DFT results

We ran HSE06@PBE on a neutral native F interstitial (F_{i}) in rutile F2Zn (P42/mnm) (simulation box of 24 atoms) and found that its calculated gap between filled and empty levels is 3.197 eV, its net spin moment of the cell is 1 μB and its largest spin moment on one atom is 0.361 μB.
We ran PBE on FeB-type SiTi and found that its lattice constant a is 6.532 Å, its lattice constant b is 3.647 Å, its lattice constant c is 5.007 Å, its density is 4.229 g/cm³, its mean distance to the nearest neighbour is 2.487 Å and its shortest distance between two atoms is 2.406 Å. Experiment gives it a = 6.55, b = 3.64, c = 4.99 Å (published cell of synthetic SiTi, on the paper's own axes) and a density of 4.32 g/cm³ (orthorhombic, theoretical density).
We ran PET-OMAD-S (machine-learned potential) on AlIn5As6 (Cm) (remark: without LO-TO splitting) and found that its top optical phonon is 322 cm-1.
When In incorporated on the Ge sublattice (In_{Ge}) in GeO8SiSn2 (P2) (1 out of 4) is calculated with r2SCAN+D3(BJ) (remark: doubtful: it includes the strain energy of another functional's geometry), the substitution energy is 3.08 eV.
We ran r2SCAN+SOC on Chevrel-phase LaMo6S8 (remark: doubtful) and found that its density of states within about 0.4 eV of the Fermi level is 0.291 states/eV per atom.
We ran r2SCAN+SOC on Ge4PbSiSn2 (Pm) and found that its density of states within about 0.4 eV of the Fermi level is 0.083 states/eV per atom.
We ran PET-MAD-S 1.6 (machine-learned potential) on the Al2CuRh(010) surface (C2/m) (7.1 Å slab) and found that its surface energy is 1.81 J/m2.
When the (110) surface of tetrataenite (FeNi) (7.0 Å slab) is calculated with PBE, the net moment is 1.69 μB/atom.